Simulation summary

r2SCAN+D4 run on In2PAs (R3m, No. 160) finished: volume = 26.8 Å³/atom
optB86b-vdW run on TiNbN2 (P4/mmm), -1.6% biaxial strain in the (001) plane finished: density of states within about 0.2 eV of the Fermi level = 0.459 states/eV per atom, mean Fermi velocity = 7.693 10⁵ m/s, energy relative to the unstrained cell = 12.32 meV/atom, mean in-plane stress, positive in tension = -12.28 GPa
DFT (r2SCAN) run on wurtzite SiGe (P63mc), +2% uniaxial strain along [1-100] finished: volume = 21.6 Å³/atom
DFT-PBE run on Cu6InBi (Pmm2), -1.5% biaxial strain in the (001) plane finished: lattice constant a = 4.199 Å, lattice constant b = 5.592 Å, lattice constant c = 5.265 Å, density = 9.469 g/cm³, mean distance to the nearest neighbour = 2.601 Å, shortest distance from Cu to its first shell of neighbours = 2.503 Å
DFT-PBEsol run on BaSrZr2O6 (P4/mmm, No. 123), +0.8% [001] uniaxial strain finished: mean electron mass = 0.48 m_e
DFT-PBE run on PdHgPb4 (I422, No. 97) (remark: without LO-TO splitting) finished: top optical phonon = 134 cm-1
DFT-PBE run on CsRbI8 (Pc, No. 7) finished: energy of formation = -0.83 eV/atom
DFT-PBE run on w-BN (P63mc) finished: energy of formation = -1.17 eV/atom; vs lab value: formation enthalpy -263.2 kJ/mol, or -1.364 eV/atom (powder, 298.15 K, fluorine bomb calorimetry)